Calculated properties

We ran DFT (PBE) on tetragonal Al7Co2Cu3Ru2 (P4mm, No. 99) (at 6 GPa) and found that its volume per atom is 12 A^3/atom. When monoclinic Ba2O9SrTi3 (Pm, No. 6) is calculated with PET-MAD-S 1.6 (machine-learned potential), the volume per atom is 13 A^3/atom. When orthorhombic N3Nb2Ta (Amm2, No. 38) is calculated with DFT (PBE), the volume per atom is 11 A^3/atom. When hexagonal MoSSe (P63mc, No. 186) is calculated with DFT (LDA) (remark: without LO-TO splitting), the highest phonon wavenumber at q = 0 (without LO–TO splitting) is 443 cm^-1. When MoSSe (Janus 2H-type monolayer, P3m1) is measured, the highest zone-centre phonon is 441 cm⁻¹ (monolayer, 298 K, Raman). We ran DFT (PBEsol) on orthorhombic HfN4TiZr2 (Fmmm, No. 69) and found that its cell parameter a is 6.320 Å, its length of lattice vector b is 6.328 Å, its c-axis length is 8.922 Å, its theoretical density is 8.654 g cm⁻³ and its ⟨d_NN⟩ is 2.227 Å. When rock-salt AgCl (Fm-3m) is calculated with PBE+D3, the arithmetic mean of the Voigt and Reuss shear moduli is 8.64 GPa, the modulus of elasticity (Hill average) is 24.47 GPa, the C11 is 67.40 GPa, the C12 is 39.72 GPa and the C44 is 6.24 GPa. Experiment gives AgCl (Fm-3m) a shear modulus of 7.1 GPa, a Young's modulus of 20 GPa, a C11 of 60 GPa (single crystal, 298 K), a C12 of 36.2 GPa (single crystal, 293 K, ultrasonic) and a C44 of 6.16 GPa (rock-salt, single crystal, 300 K). When hexagonal Mo3N4W (P63mc, No. 186) (at 2.5 GPa) is calculated with DFT (PBEsol), the volume per atom is 10 A^3/atom. We ran DFT (PBEsol) on tetragonal PdPt (P4/mmm, No. 123) (on the lattice of NiPt) and found that its elastic Debye temperature θ_D is 371.4 K. We ran GFN1-xTB (tight binding) on a freestanding sheet of PtSSe (-0.8% biaxial strain in its plane) and found that its total energy per atom referenced to zero strain is 1.108 meV/atom and its average in-plane stress (tensile positive) is -0.581 N/m. When NaAu2 (Fd-3m) (-1.5% biaxial strain in the (001) plane) is calculated with DFT (LDA), the volume per atom is 19 A^3/atom. When unstrained NaAu2 (Fd-3m) is measured, the volume is 20.16 Å³/atom (diffraction). We ran DFT (PBE) on B6P5N (P31m) and found that its cell parameter a is 5.365 Å, its c-axis length is 5.134 Å, its theoretical density is 3.033 g cm⁻³ and its ⟨d_NN⟩ is 1.804 Å. We ran DFT (PBE) on trigonal Ge2O8SiSn (P3, No. 143) and found that its directionally averaged hole effective mass (harmonic mean) is 2.482 m0. When orthorhombic B2GaN2P (Amm2, No. 38) (on the lattice of AlB2N2P) is calculated with mBJ, the electron effective mass is 0.49 m0. When rhombohedral Hf2N4TiZr (R3m, No. 160) (+1% uniaxial strain along [11-20]) is calculated with DFT (PBEsol), the c-axis length is 30.63 Å, the theoretical density is 10.39 g cm⁻³, the ⟨d_NN⟩ is 2.201 Å, the distance from zirconium to the closest atom in its first coordination shell is 2.247 Å, the largest Zr–ligand distance in the first coordination shell is 2.286 Å and the mean lateral strain ε_lat is -0.271 %. When trigonal MoN2Zr (P-3m1, No. 164) is calculated with DFT (PBEsol), the volume per atom is 11 A^3/atom. When tetragonal Bi2CdPb (P-4m2, No. 115) (at 2 GPa) is calculated with DFT (PBE), the cell parameter a is 4.837 Å, the c-axis length is 6.666 Å, the theoretical density is 7.852 g cm⁻³, the ⟨d_NN⟩ is 2.902 Å and the mean distance d_avg of the 4 nearest atoms from the Bi site is 2.939 Å. When orthorhombic silicon(IV) oxide (Cmcm, No. 63) is calculated with DFT (r2SCAN), the computed direct band gap is 6.180 eV. As measured, SiO2 (P42/mnm) has an optical gap of 8.75 eV (single crystal, 290 K, optical absorption threshold). We ran DFT (PBE) on tetragonal BrCs2F (P4/mmm, No. 123) and found that its formation enthalpy is -2.1 eV per atom. We ran DFT (PBEsol) on a freestanding sheet of tungsten(IV) sulfide and found that its electron affinity is 3.8 eV. We ran DFT (PBE) on κ-FeHf9W4 and found that its largest local spin magnetic moment μ_spin is 0.000 μ_B. When tetragonal Al2GaN4Sc (P-42m, No. 111) is calculated with DFT (PBEsol), the directionally averaged hole effective mass (harmonic mean) is 2.646 m0. When orthorhombic copper zinc tin selenide (Fmm2, No. 42) is calculated with DFT (PBE), the volume per atom is 24 A^3/atom. Experimentally, Cu2ZnSnSe4 (I-42m) has a volume of 22.93 Å³/atom (diffraction). We ran DFT (PBE) on rhombohedral Co3Fe3Ge4Li (R3m, No. 160) (-0.5% biaxial strain in the (11-20) plane) and found that its DOS near E_F (about ±0.4 eV) is 0.841 states/eV per atom, its spin polarization near the Fermi level is -37.07 %, its largest local spin magnetic moment μ_spin is 1.895 μ_B, its total energy per atom referenced to zero strain is 0.573 meV/atom and its mean in-plane stress (negative in compression) is -1.484 GPa. When InSb-IV (Cmcm) (-0.8% uniaxial strain along [001]) is calculated with DFT (PBEsol), the largest Sb–ligand distance in the first coordination shell is 3.599 Å and the mean lateral strain ε_lat is 0.156 %. We ran DFT (PBEsol) on Pt3NiGeSi3 (Pm) and found that its volume per atom is 14 A^3/atom. When η-Hf3N2 (R-3m, No. 166) (-2% biaxial strain in the (0001) plane) is calculated with DFT (r2SCAN), the computed electronic band gap is 0.0 eV. When monoclinic AlGa2In3P6 (Cm, No. 8) (+2% uniaxial strain along [100], other dimensions held) is calculated with PBE0@PBE, the computed electronic band gap is 2.2 eV. When rhombohedral Al3As5GaIn (R3m, No. 160) (+1.5% biaxial strain in the (0001) plane, other dimensions held) is calculated with DFT (PBE), the computed electronic band gap is 0.2 eV. When Al3InAs4 (P-43m) (+1% uniaxial strain along [110]) is calculated with DFT (PBE) (remark: without LO-TO splitting), the highest phonon wavenumber at q = 0 (without LO–TO splitting) is 351 cm^-1. When hexagonal SSe2Y2 (P-6m2, No. 187) (on the lattice of La2SSe2) is calculated with rSCAN, the computed electronic band gap is 1.3 eV. We ran GW (G0W0 from PBE) on WMoSe4 (P-6m2) (remark: doubtful) and found that its computed electronic band gap is 0.8 eV. Measurements on Mo0.5W0.5Se2 (monolayer, P63/mmc) find an optical gap of 1.57 eV (monolayer, 300 K, photoluminescence). We ran DFT (PBEsol) on tetragonal Fe2MnNi9 (P4/mmm, No. 123) (+1.5% biaxial strain in the (001) plane) and found that its volume per atom is 11 A^3/atom.